DFT results

DFT (PBEsol) run on MAX-phase Ti2GaN, substitutional Au on the Ga site (Au(Ga)), site fraction 1/8 finished: density of states within about 0.4 eV of the Fermi level = 0.432 states/eV per atom
DFT (PBEsol) run on ScRhIn5 in No. 123, neutral interstitial H (H(i)), simulation box of 28 atoms finished: density of states within about 0.4 eV of the Fermi level = 0.346 states/eV per atom
rMS-RPBEl run on Y3Se2 in No. 166 finished: density of states within about 0.4 eV of the Fermi level = 0.753 states/eV per atom
DFT (PBEsol) run on Cu2Co8Ni in No. 12 finished: density of states within about 0.4 eV of the Fermi level = 1.015 states/eV per atom, spin polarisation near the Fermi level = -62.96 %, largest spin moment on one atom = 1.655 μB
DFT (LDA) run on ordered ScHf0.5Zr0.5Rh6 in No. 139 finished: density of states within about 0.4 eV of the Fermi level = 0.978 states/eV per atom
hybrid DFT (HSE06) run on C15 ZrMo2 in Fd-3m, Sc substituting for Zr, 1 in 8 finished: density of states within about 0.4 eV of the Fermi level = 0.442 states/eV per atom
DFT (PBEsol) run on Ag2CuSbS4 in I-42m, As substituting for S, 1 in 16 finished: density of states within about 0.4 eV of the Fermi level = 0.320 states/eV per atom
DFT (r2SCAN) run on MgZnPt3Si in No. 160 finished: density of states within about 0.4 eV of the Fermi level = 0.236 states/eV per atom, shear modulus (Hill average) = 35.62 GPa, Young's modulus (Hill average) = 99.95 GPa, energy of mixing from Mg2Pt3Si and Zn2Pt3Si in the R-3m structure = -13.51 meV/atom, Poisson's ratio (Hill average) = 0.403
hybrid DFT (HSE06) run on Ta2MoCo9 in No. 123, substitutional Cu on the Co site (Cu(Co)) (site 3 of 4), site fraction 1/36 finished: density of states within about 0.4 eV of the Fermi level = 0.453 states/eV per atom
optB88-vdW run on spinel MgV2O4 (remark: not the ground state) finished: density of states within about 0.4 eV of the Fermi level = 0.638 states/eV per atom, spin polarisation near the Fermi level = 72.61 %, largest spin moment on one atom = 1.698 μB; vs experiment: ordered moment = 0.47 μB (for V, the component along c, at a low temperature, by neutron diffraction, on a single crystal)
DFT (r2SCAN) run on Ti5Ge3 in No. 193, substitutional Lu on the Ti site (Lu(Ti)) (15-fold site), site fraction 1/20 finished: density of states within about 0.4 eV of the Fermi level = 0.662 states/eV per atom
DFT (LDA) run on Zr3S2Te4 in No. 156, substitutional Se on the S site (Se(S)) (site 1 of 2), dopant: Se, 25% finished: density of states within about 0.4 eV of the Fermi level = 0.354 states/eV per atom